First-principles data

Measurements on GaP (F-43m) find a thermal conductivity of 110 W/(m K) (300 K). Within r2SCAN meta-GGA, wurtzite GaP (P63mc) (temperature: 300, grain: 1) is found to have a lattice thermal conductivity along [001] at 300 K obtained by solving the BTE with r2SCAN force constants of 103.81 W/m·K.